Simulation summary

* Pd<sub>5</sub>AgTe in No. 123: hybrid DFT (HSE06) (remark: without LO-TO splitting) highest-frequency Γ mode without LO–TO splitting 211 cm^-1
* CaMg<sub>3</sub>Se<sub>4</sub> in No. 8, -2.4% uniaxial deformation along [010]: hybrid DFT (HSE06) calculated bandgap 3.50 eV
* spinel CdIn2O4 in Fd-3m, -2.4% biaxial strain in the (111) plane: SOGGA11 ΔE vs. the undeformed cell 12.22 meV atom⁻¹, half-trace of the in-plane stress tensor (compression negative) -5.227 GPa
* LiSrSb in No. 129: GAM (remark: without LO-TO splitting) highest-frequency Γ mode without LO–TO splitting 367 cm^-1
* BaNi<sub>2</sub>Ge<sub>2</sub>O<sub>7</sub> in No. 139: hybrid DFT (HSE06) (remark: not the ground state) minimum optical phonon frequency ω<sub>min</sub> at the Γ point (imaginary modes negative) 29.88 cm^-1
* SnGe<sub>4</sub> in No. 160: DFT (PBEsol) density of states within about 0.2 eV of the Fermi energy 0.055 states/eV per atom, arithmetic mean of the Voigt and Reuss shear moduli 36.09 GPa, Hill-averaged Young's modulus 90.08 GPa, stiffness matrix element C11 110.7 GPa, stiffness matrix element C12 38.21 GPa, stiffness matrix element C13 29.11 GPa
* Na<sub>2</sub>Pt<sub>2</sub>P<sub>2</sub>S<sub>7</sub>O in No. 8: DFT (r2SCAN) ε(0) 8.9
* CaZn<sub>2</sub>As<sub>2</sub> in No. 164, (0001) biaxial strain, ε = -1%: PET-OMAD-S (machine-learned potential) atomic volume 20.1 Å³/atom [observed: unstrained CaZn2As2 (P-3m1): volume 21.03 Å³/atom (diffraction)]
* Ti<sub>4</sub>NiAg in No. 65, using the Ti<sub>4</sub>PdAg cell parameters: hybrid DFT (HSE06) minimum optical phonon frequency ω<sub>min</sub> at the Γ point (imaginary modes negative) -124.6 cm^-1
* GeSi<sub>3</sub>O<sub>8</sub> in No. 81: SevenNet-l3i5+D3(BJ) (machine-learned potential) heat of formation -2.50 eV per atom
* Si<sub>2</sub>CGe in No. 42: DFT (r2SCAN) distance from Si to its farthest first-shell neighbor 1.925 Å
* Nb<sub>2</sub>Mn<sub>3</sub>Ge in No. 166: DFT (PBEsol) stiffness matrix element C13 148.0 GPa, stiffness matrix element C33 397.1 GPa, stiffness matrix element C44 101.5 GPa, largest atomic spin magnetic moment 1.085 μ_B, isotropic Poisson ratio (VRH) 0.309, polycrystalline longitudinal elastic wave velocity v<sub>l</sub> 6.448 km s⁻¹